Calculated properties

Ag2CuNTe4 [P-421m]; HSE06; cell volume per atom 25.6 Å3/atom
SrSnS2 [Pmn21]; optB86b-vdW (remark: doubtful: it includes the strain energy of another functional's geometry); E_f -1.46 eV atom⁻¹
Cu2C2N2SeS [Pm]; r2SCAN+SOC; directionally averaged hole effective mass (harmonic mean) 0.662 m_0
In4AlP2Sb3 [C2], (100) facet, 14.6 Å thick film; r2SCAN; ⟨d_NN⟩ 2.582 Å; separation of the film's two opposite outermost atomic planes 14.87 Å; shortest interatomic distance 2.386 Å
TaNb2Mo3 [Cmmm]; r2SCAN; density of states within about 0.4 eV of the Fermi energy 0.741 states/eV per atom
MnFeS3 [P21/m]; PBEsol; bulk modulus B 68 GPa
Pd4Cu3Sn2 [C2/m], neutral Pd vacancy (next to 4 Cu, 4 Pd and 4 Sn), 36-atom cell; r2SCAN; density of states within about 0.4 eV of the Fermi energy 0.337 states/eV per atom
Ca2H3Br [P-3m1], neutral Br vacancy, 54-atom cell; MS2; net spin magnetisation per cell 1 μ_B; maximum atom-resolved spin moment 0.039 μ_B
In2PSb [P21/m], (010) surface, 11.0 Å film; r2SCAN+D3(BJ); density of states within about 0.2 eV of the Fermi energy 0.379 states/eV per atom
Pb4SnS5 [I4/m], (110) facet, 19.7 Å thick film; HISS; theoretical VBM–CBM gap 1.03 eV; vs experiment: bulk Pb0.8Sn0.2S (alloy, Pnma): band gap = 1.22 eV (295 K, diffuse reflectance)
VTeI [P21/m], 2D slab, 2L; MVS; theoretical VBM–CBM gap 0.56 eV
BaMgS2 [Pnma], (001) facet, 13.8 Å thick film; rev-vdW-DF2 (remark: doubtful: the cell's symmetry or starting geometry may have kept it from a lower structure); ionisation energy 5.80 eV
zero-dimensional perovskite Cs4PbBr6, Cu-on-Pb substitution (Cu_Pb), 1 out of 4; r2SCAN; a-axis lattice constant 13.80 Å; unit-cell edge length c 17.42 Å; average distance from the impurity site to the 6 nearest atoms 2.746 Å; volume change per atom -1.041 %
Sb6S2Se2Te5 [P-1], neutral Se antisite on the Sb site (Se_Sb) (next to 1 S), 30-atom host supercell; rVV10; density of states within about 0.4 eV of the Fermi energy 0.173 states/eV per atom
θ-TaN, H-on-N substitution (H_N), x_H = 12.5%; r2SCAN+SOC; density of states within about 0.4 eV of the Fermi energy 0.297 states/eV per atom
BaZrIr [P4/nmm], neutral Ba vacancy (V_Ba), 24-atom host supercell; PBEsol; density of states within about 0.4 eV of the Fermi energy 0.858 states/eV per atom
Fe5Co7Pt2 [C2/m], neutral Fe antisite on the Co site (Fe_Co) (next to 6 Co, 7 Fe and 1 Pt), 28-atom host supercell, chemical potentials taken from the elemental phases; HSE06 (remark: doubtful: it includes the strain energy of another functional's geometry); E_f 0.63 eV
Ag3SeF2 [Immm], (010) facet, 10.3 Å thick film; LDA; surface energy per unit area 0.44 J/m^2
La3Bi7 [Cmmm], (010) facet, 13.1 Å thick film; LDA (remark: doubtful: it includes the strain energy of another functional's geometry); surface energy per unit area 0.63 J/m^2
WAl5 [P6322], Nb-on-Al substitution (Nb_Al) (site 3 of 3), 1 out of 30; r2SCAN+SOC (remark: doubtful: it includes the strain energy of another functional's geometry); substitutional energy 0.42 eV
Cs2InBiI6 [R3]; MACE-MPA-0 (machine-learned potential) (remark: doubtful); cell volume per atom 52.0 Å3/atom
B7P3As2Sb2 [R3m], Bi-on-Sb substitution (Bi_Sb) (site 2 of 2), 1 out of 8; HSE06; theoretical largest gap near E_F 0.657 eV; theoretical occupied-unoccupied gap 0.657 eV
YScO3 [Pmn21]; PBEsol; bulk modulus B 159 GPa
α-TeVO4 [P21/c]; r2SCAN; maximum atom-resolved spin moment 0.819 μ_B